Simulation summary

1. CuSiO$_{3}$·H$_{2}$O dioptase: r²SCAN+rVV10 elastic modulus C$_{33}$ 178 GPa, elastic modulus C$_{44}$ 43.5 GPa, elastic modulus C$_{66}$ 42.6 GPa
2. rocksalt EuTe: optB88-vdW elastic modulus C$_{33}$ 100 GPa, elastic modulus C$_{44}$ 15.7 GPa, elastic modulus C$_{66}$ 15.7 GPa; vs observed: C44 = 16.3 GPa (single crystal, 77.6 K, ultrasonic velocities)